We ran Vashishta (force field) on silicon dioxide in No. 4 and found that its volume is 14.4 A^3/atom. When SiO2 (P3221) is measured, the volume is 12.57 Å³/atom (diffraction). We ran PBEsol on TiNbCo₅Pt in No. 25 and found that its volume is 11.9 A^3/atom.